{"formula": "SrZnO2", "sg": "R-3m, No. 166", "experiment": "SrZnO2 (Pnma): band gap = 3.95 eV (nanostructure, optical absorption edge)", "xc": "DFT-r2SCAN", "calculated lowest direct band-gap energy E_dir [eV]": 3.456}
{"formula": "Mg2Zn3S4Se", "sg": "Imm2, No. 44", "xc": "DFT-HSE06", "calculated lowest direct band-gap energy E_dir [eV]": 3.398}
{"formula": "Mg2GeS4", "sg": "Fd-3m", "xc": "DFT-r2SCAN", "calculated lowest direct band-gap energy E_dir [eV]": 0.682}
{"formula": "Mg4Se3Te", "sg": "Cm", "case": "+0.5% uniaxial strain along [010]", "xc": "r2SCANh+SOC", "calculated lowest direct band-gap energy E_dir [eV]": 3.050}